Q: What does AM05 give for B$_{3}$P$_{2}$Sb in #156 (biaxial ε$_{∥}$ = -0.75%, (0001) plane) (remark: doubtful: the gap is so narrow that the bands may be crossed or inverted)?
A: The computed band gap is 0.08 eV.

Q: What does HSE06 give for ZrV4W in F-43m?
A: The computed band gap is 0.00 eV.

Q: What does LDA (VWN) give for WFe$_{3}$Si$_{2}$ in #123 (+0.75% uniaxial deformation along [100])?
A: The computed band gap is 0.00 eV.

Q: What does HSE06 give for CdPt$_{5}$P in #123?
A: The computed band gap is 0.00 eV.

Q: What does revM11 give for AsNO in I212121?
A: The computed band gap is 9.34 eV.

Task: estimate the LDA (VWN) result for Nb$_{2}$Mo$_{4}$IrGa in #6.
Answer: computed band gap 0.00 eV

Q: What does HSE06 give for Sr$_{2}$SnBi$_{2}$ in #36?
A: The computed band gap is 0.22 eV.

Task: estimate the HSE06 result for Ti$_{3}$Rh$_{2}$Pt in #123.
Answer: computed band gap 0.00 eV

Q: What does HSE06 give for Al4ZrTiO10 in Amm2?
A: The computed band gap is 5.00 eV.

Q: What does r²SCAN+D3(BJ)-ATM give for CsSrCO$_{3}$F in #187 (biaxially strained by +1.5% in the (11-20) plane, cell otherwise fixed)?
A: The computed band gap is 4.82 eV.

Task: estimate the HSE06 result for InB$_{3}$As$_{4}$ in #160 (at p = 10 GPa).
Answer: computed band gap 0.00 eV

Task: estimate the HSE03 result for TaPd$_{2}$Ni in #123 (biaxially strained by -3.6% in the (001) plane, cell otherwise fixed).
Answer: computed band gap 0.00 eV

Task: estimate the TPSSh result for SrCaHgF6 in Imm2.
Answer: computed band gap 4.36 eV

Task: estimate the HSEsol result for B2 NiAl (shear strain of +2.25% between the [001] and [110] directions).
Answer: computed band gap 0.00 eV
In the lab, unstrained NiAl (CsCl structure, Pm-3m) shows a band gap of 0 eV (metallic, no gap).

Task: estimate the r²SCAN+D3(BJ) result for InAl$_{3}$N$_{2}$As$_{2}$ in #8 (keeping the GaAl$_{3}$N$_{2}$As$_{2}$ lattice).
Answer: computed band gap 0.00 eV

Task: estimate the M06-SX result for HfPt$_{4}$S$_{10}$ in #12.
Answer: computed band gap 1.83 eV

Q: What does DD-PBE0+SOC give for Cd5S2Se2Te in I-4m2?
A: The computed band gap is 1.16 eV.

Task: estimate the M08-HX result for VRuP in #216.
Answer: computed band gap 3.43 eV

Task: estimate the HSE06 result for TiNb$_{3}$C$_{4}$ in #221 (keeping the Nb$_{3}$CrC$_{4}$ lattice).
Answer: computed band gap 0.00 eV

Q: What does HSE12s+SOC give for TaNbPt in #69?
A: The computed band gap is 0.00 eV.

Q: What does mBJ give for ScAlN$_{2}$ in #166?
A: The computed band gap is 1.74 eV.

Q: What does vdW-DF-C09 give for InS in #12?
A: The computed band gap is 0.64 eV.
When InS (orthorhombic, Pnnm) is measured, the band gap is 2.11 eV (single crystal, 10 K, optical absorption).

Q: What does MS0 give for Cu$_{2}$InAlO$_{4}$ in #10?
A: The computed band gap is 1.24 eV.

Task: estimate the HSE06 result for Pb3SnS4 in C2/m (+0.75% biaxial strain in the (001) plane).
Answer: computed band gap 0.56 eV

Task: estimate the HSE06 result for MgLaNi$_{2}$Si$_{2}$ in #164.
Answer: computed band gap 0.00 eV

Task: estimate the r²SCAN result for In$_{2}$BiTe in #166.
Answer: computed band gap 0.00 eV

Q: What does sX-LDA give for MgSn2As2 in Cmc21?
A: The computed band gap is 0.00 eV.

Task: estimate the r²SCAN+SOC result for Pd$_{3}$Pt$_{5}$In$_{4}$ in #2.
Answer: computed band gap 0.00 eV

Task: estimate the LDA result for In2Al3P5 in I-4m2 (at 1 GPa).
Answer: computed band gap 1.22 eV

Task: estimate the HSEsol result for TiNb$_{2}$CN$_{2}$ in #164.
Answer: computed band gap 0.00 eV

Q: What does HISS give for LaLuS$_{2}$ in #123?
A: The computed band gap is 0.00 eV.

Q: What does HSE06 give for Hf2TaIr in P4/mmm?
A: The computed band gap is 0.00 eV.